First-principles data

1. CoRuLaB2 (space group #119): MACE-MPA-0 (machine-learned potential) volume 14.5 Å³ per atom
2. AuSnInSe3 (space group Cmcm): HSE06 hybrid DFT volume 26.1 Å³ per atom
3. InAg2Ce (space group #225): DFT (PBEsol) volume 21.4 Å³ per atom; vs experiment: volume = 22.45 Å³/atom (diffraction)
4. InAg4Au (space group #65): DFT (PBEsol) volume 17.4 Å³ per atom
5. bcc titanium: r2SCAN meta-GGA volume 17.2 Å³ per atom; vs experiment: volume = 17.68 Å³/atom (298 K, diffraction)
6. Tl3AsO4 (thallium(I) arsenate) (space group #173): r2SCAN meta-GGA volume 21.4 Å³ per atom
7. Pb6Ba2Se5S3 (space group #139): DFT (PBEsol) volume 29.2 Å³ per atom
8. Hf3TiS2Se4Te2 (space group Cm): r2SCAN+D3(BJ) volume 25.4 Å³ per atom
9. La2SbBr2 (space group #164): r2SCAN+D3(BJ) volume 34.7 Å³ per atom
10. Ru4Zr5Hf (space group #123): MACE-MPA-0 (machine-learned potential) volume 18.5 Å³ per atom
11. NbTa5Te8 (space group #6): r2SCAN meta-GGA volume 26.2 Å³ per atom
12. AgAuZr2 (space group #123): EAM (force field) volume 20.8 Å³ per atom
13. AlCa2Sr (space group #99): r2SCAN meta-GGA volume 36.9 Å³ per atom
14. Y2PTe (space group #194): PET-OMat-S (machine-learned potential) volume 25.9 Å³ per atom
15. PbSe2 (lead diselenide) (space group #205): r2SCAN meta-GGA volume 31.5 Å³ per atom
16. Ni4FeMn5 (space group #83): DFT (PBEsol) volume 11.6 Å³ per atom
17. YIn2N3 (space group Immm): r2SCAN meta-GGA volume 13.4 Å³ per atom
18. Sn2AsTe (space group R3m): r2SCAN meta-GGA volume 28.9 Å³ per atom
19. NiLaO6I (space group #149): r2SCAN meta-GGA volume 13.4 Å³ per atom
20. Ga4V2Sc (space group #139): DFT (PBEsol) volume 15.0 Å³ per atom
21. Al7Ag2La3 (space group #166): r2SCAN meta-GGA volume 21.1 Å³ per atom
22. Cu2ZnSnS4 (copper zinc tin sulfide) (space group #5): HSE06 hybrid DFT volume 20.2 Å³ per atom; vs experiment: Cu2ZnSnS4 (I-4): volume = 20.02 Å³/atom (293 K, diffraction)
23. Sc3Ca2Se6 (space group #12): HSE06 hybrid DFT volume 24.3 Å³ per atom
24. Nb2Se (space group #129): r2SCAN+D3(BJ) volume 18.7 Å³ per atom; vs experiment: Nb2Se (C2/m): volume = 18.51 Å³/atom (diffraction)